gallium oxychloride (space group Pmmn) / GW (G₀W₀@r²SCAN) / calculated band-gap energy: 6.15 eV
KIBr2 (space group R-3m) / AM05 / single-crystal elastic constant C13: 6.12 GPa / single-crystal elastic constant C33: 14.65 GPa / single-crystal elastic constant C44: 6.09 GPa / Poisson's ratio (Voigt–Reuss–Hill average): 0.377 / longitudinal sound speed in the polycrystalline material: 2.016 km/s / speed of sound (shear waves, polycrystal): 0.895 km/s
Ti3C2N (space group P-3m1), +0.8% uniaxial deformation along [1-100] / GFN1-xTB (tight binding) / strain energy: 0.675 meV atom⁻¹ / uniaxial stress σ (positive in tension): 2.593 GPa
gamma-SrRh2As2, +3.6% uniaxial deformation along [001] / r²SCAN / unit-cell parameter a: 4.001 Å / unit-cell parameter c: 12.66 Å / ρ_calc: 7.267 g/cm3 / mean distance to the closest neighbouring atom: 2.625 Å / shortest As–neighbor distance in the first coordination shell: 2.449 Å / d_max from As to its first coordination shell: 2.449 Å; vs lab value: unstrained SrRh2As2 (I4/mmm): a = 4.112, c = 11.431 Å (single crystal, single-crystal X-ray diffraction)